First-principles data

MnPdNi2 in P4/mmm was studied in PBEsol, where its magnetization M equals 1.2 μB per atom.

MnZnTe2 in P-4m2 was studied in MGGAC, where its magnetization M equals 0.0 μB per atom.

ZrMn2O6 in P-31m (at 10 GPa) was studied in LDA (remark: not the ground state), where its magnetization M equals 0.7 μB per atom.

Within HSE06, Co4PtNi in P6/mmm (at p = 3 GPa) is found to have a magnetization M of 1.5 μB per atom.

Within LDA, MnTe in Cmc21 (-1.2% (100) biaxial strain) is found to have a magnetization M of 0.0 μB per atom.

MgMnNi4Au2N2 in I4/mmm was studied in HISS (remark: not the ground state), where its magnetization M equals 0.6 μB per atom.

Ti3NbMoSi3 in P4mm (using the Ti3NbMoAl3 cell parameters) was studied in optB86b-vdW, where its magnetization M equals 0.1 μB per atom.

Within WC, MnSn2 in I4/mcm is found to have a magnetization M of 0.8 μB per atom.

Within r²SCAN+SOC, ordered NdNiGe0.5Si0.5 in P-6m2 is found to have a magnetization M of 1.1 μB per atom.

MnFeB2 in Amm2 was studied in WC, where its magnetization M equals 0.9 μB per atom. As measured, MnFeB2 (alloy, Pnma) has a saturation moment per atom of 0.6816 μB (magnetometry).

Within MS-B86bl, GdIr2Ga2 in I4/mmm (-1% uniaxial strain along [001]) is found to have a magnetization M of 1.4 μB per atom.

Fe3Se in Cmcm was studied in r²SCAN+rVV10, where its magnetization M equals 2.2 μB per atom.

Within PBEsol, W4TiC5 in P-6m2 (remark: doubtful: two programs disagree under PBEsol) is found to have a magnetization M of 0.1 μB per atom.

Within r2SCAN, Y2MoO2 in I4/mmm (remark: not the ground state) is found to have a magnetization M of 0.8 μB per atom.

Ni8LiCu3 in P-3m1 was studied in PBEsol, where its magnetization M equals 0.3 μB per atom.

Within r²SCAN+rVV10, Mn2Co3Al in Cmmm (+2.25% (100) biaxial strain) is found to have a magnetization M of 1.4 μB per atom.

CoNi3 in R-3m (+2.4% (0001) biaxial strain) was studied in PBEsol, where its magnetization M equals 0.9 μB per atom. Experimentally, unstrained CoNi3 (alloy, Fm-3m) has a saturation moment per atom of 0.9625 μB (magnetic induction).

MnPd3 in R-3m was studied in r2SCAN, where its magnetization M equals 1.2 μB per atom.

D022 VPt3 (+1.5% strain applied along the [110] axis) was studied in PBEsol, where its magnetization M equals 0.1 μB per atom. In experiments on unstrained VPt3 (I4/mmm), the saturation moment per atom is 0.025 μB (4.2 K, high-field magnetization to 150 kOe).

Fe2RuAl3 in P4/mmm was studied in PBEsol+SOC, where its magnetization M equals 0.3 μB per atom.

Within PBEsol, CuCrO2 in Cmcm (-1.5% strain applied along the [100] axis) is found to have a magnetization M of 0.0 μB per atom.

Within PBEsol, CrN in P-6m2 (using the MoN cell parameters) is found to have a magnetization M of 0.1 μB per atom.

MnZn2CoSe4 in P-42m (+0.75% strain applied along the [001] axis) was studied in SCAN, where its magnetization M equals 1.0 μB per atom.

Ba2MnTeO6 in Fm-3m (-0.75% (001) biaxial strain) was studied in PBE0 (remark: not the ground state), where its magnetization M equals 0.5 μB per atom.

Within r2SCAN, FePtSi2 in P4/mmm is found to have a magnetization M of 0.4 μB per atom.

Within rSCAN, MnRhPtGa in F-43m is found to have a magnetization M of 1.2 μB per atom.

Within PBEsol, ErRh2PtB in P4/mmm is found to have a magnetization M of 0.6 μB per atom.

Within optB88-vdW+U, MgGd3O in R-3m is found to have a magnetization M of 0.0 μB per atom.

Within LAK, VCo in Pm-3m is found to have a magnetization M of 1.0 μB per atom.

LaMn2AlGaC in P4mm was studied in r2SCAN, where its magnetization M equals 0.9 μB per atom.

Within HISS, LiFe2IO6 in R3 is found to have a magnetization M of 0.0 μB per atom.

Sr3Fe2PbO9 in P-3m1 was studied in r2SCAN, where its magnetization M equals 0.5 μB per atom.